{"formula": "TiCoAgCu", "sg": "P4mm", "case": "at 8 GPa", "xc": "r2SCAN+rVV10", "volume per atom [A^3/atom]": 13.0}
{"formula": "KCuC2", "sg": "P4/mmm", "xc": "HISS+SOC", "volume per atom [A^3/atom]": 22.7, "lab value": "KCuC2 (P42/mmc): volume 22.92 Å³/atom (diffraction)"}
{"formula": "RbMgAuSe2", "sg": "Cmme", "xc": "SOGGA", "volume per atom [A^3/atom]": 27.0}
{"formula": "Sr2YSbO6", "sg": "C2/m", "xc": "MACE-MPA-0 (machine-learned potential)", "volume per atom [A^3/atom]": 14.5}
{"formula": "Sc2S3", "sg": "R-3", "xc": "r²SCAN", "volume per atom [A^3/atom]": 21.7}
{"formula": "Ta4Mn", "sg": "I4/m", "xc": "r2SCAN+rVV10", "volume per atom [A^3/atom]": 16.4}
{"formula": "TiMo3", "sg": "P4/mmm", "xc": "EAM (force field)", "volume per atom [A^3/atom]": 16.0}
{"formula": "ordered PtSi0.25Ge0.75", "sg": "Pmm2", "xc": "r²SCAN", "volume per atom [A^3/atom]": 19.9}
{"formula": "ZrTa2C3", "sg": "Immm", "xc": "WC", "volume per atom [A^3/atom]": 11.5}
{"formula": "BeZnAt4", "sg": "C2", "xc": "optPBE-vdW", "volume per atom [A^3/atom]": 41.6}
{"formula": "SnSi5", "sg": "Cmc21", "xc": "GFN1-xTB (tight binding)", "volume per atom [A^3/atom]": 24.8}
{"formula": "MnGa", "sg": "Cmcm", "xc": "HSE06", "volume per atom [A^3/atom]": 16.1}
{"formula": "rock-salt CsF", "sg": "Fm-3m", "xc": "WC", "volume per atom [A^3/atom]": 26.8, "lab value": "volume 27.11 Å³/atom (diffraction)"}
{"formula": "WV3N4", "sg": "P3m1", "xc": "HISS+SOC", "volume per atom [A^3/atom]": 10.6}
{"formula": "BaCa2P2", "sg": "P-3m1", "xc": "WC", "volume per atom [A^3/atom]": 30.0}
{"formula": "V3Cr2W7", "sg": "Immm", "case": "+1.2% biaxial strain in the (100) plane", "xc": "GGA-PBEsol", "volume per atom [A^3/atom]": 14.4}